First-principles data

SevenNet-0 (machine-learned potential) predicts that Pr2 S2 Te1 (No. 139) (external pressure of 2 GPa) has an atomic volume of 28.9 Å3/atom.

PBEsol predicts that Al2 Ga3 N6 Sc1 (No. 157) (biaxially strained by -0.5% in the (0001) plane) has an atomic volume of 11.4 Å3/atom.

MACE-MPA-0+D3(BJ) (machine-learned potential) predicts that ordered W0.25Mo0.75S2 (No. 44) (biaxially strained by -1.2% in the (010) plane) has an atomic volume of 17.5 Å3/atom.

PBEsol gives nickeline (NiAs) (P63/mmc) (at 2.5 GPa) an atomic volume of 13.7 Å3/atom. Experimentally, NiAs (P63/mmc) at ambient pressure has a volume of 14.07 Å³/atom (diffraction).

PBEsol predicts that ordered Cd0.25Zn0.75O (No. 156) (biaxially strained by -0.75% in the (0001) plane) has an atomic volume of 12.7 Å3/atom.

PBE+U predicts that La1 Mn2 O8 Sr3 (No. 38) has an atomic volume of 13.7 Å3/atom.

LDA gives Hf1 Si4 Ta2 Zr1 (No. 25) (biaxially strained by +2% in the (001) plane) an atomic volume of 16.6 Å3/atom.

PBEsol predicts that C8 Rb1 (No. 191) (biaxially strained by +1.5% in the (0001) plane) has an atomic volume of 13.5 Å3/atom.

PBEsol predicts that Fe1 O4 Ta1 (No. 22) has an atomic volume of 12.2 Å3/atom.

r2SCAN+rVV10 gives SnSeTe (P-3m1) an atomic volume of 29.0 Å3/atom.

PBEsol gives Hg1 S1 (No. 186) an atomic volume of 25.5 Å3/atom. As measured, Hg1 S1 (F-43m) has a volume of 25.05 Å³/atom (diffraction).

PBEsol gives ordered Sn0.5Ge0.5S (No. 166) an atomic volume of 21.2 Å3/atom.

PET-MAD-S 1.6 (machine-learned potential) gives ordered InP0.25As0.75 (No. 25) (biaxially strained by +1.2% in the (001) plane) an atomic volume of 28.0 Å3/atom.

PET-OMAD-S (machine-learned potential) gives Ca1 Sn1 Sr1 (No. 62) an atomic volume of 33.6 Å3/atom. When it is measured, the volume is 35.12 Å³/atom (diffraction).

SevenNet-l3i5 (machine-learned potential) predicts that CsCl-type LiAu (Pm-3m) has an atomic volume of 15.4 Å3/atom.

MACE-MPA-0 (machine-learned potential) gives Mo1 O6 Re1 (No. 123) an atomic volume of 14.0 Å3/atom.

PET-OMAD-S (machine-learned potential) predicts that β-Sn (-1.6% uniaxial strain parallel to [110]) has an atomic volume of 26.6 Å3/atom. Experiment gives unstrained Sn (I41/amd) a volume of 27.05 Å³/atom (diffraction).

revPBE gives Mg2CdZnSe4 (Pm) (-2% uniaxial strain along [100]) an atomic volume of 27.3 Å3/atom.

PET-OMat-S+D3(BJ) (machine-learned potential) predicts that As3 Ga2 In4 P3 (No. 8) (biaxially strained by +1.5% in the (001) plane) has an atomic volume of 25.6 Å3/atom.

PET-OMat-S (machine-learned potential) predicts that rocksalt HfN (No. 225) has an atomic volume of 11.6 Å3/atom. When HfN (Fm-3m) is measured, the volume is 11.53 Å³/atom (diffraction).

MACE-MPA-0 (machine-learned potential) predicts that ordered Sn0.5Si0.5O2 (No. 150) has an atomic volume of 19.9 Å3/atom.

SevenNet-l3i5 (machine-learned potential) gives Ge3 Si2 Sn1 (No. 156) (+2% uniaxial strain parallel to [0001]) an atomic volume of 24.4 Å3/atom.

PBE gives MgSbF5 (P21/c) (-0.8% biaxial strain in the (010) plane) an atomic volume of 14.3 Å3/atom.

PBEsol+SOC gives Mo an atomic volume of 15.3 Å3/atom. Experimentally, it has a volume of 15.58 Å³/atom (diffraction).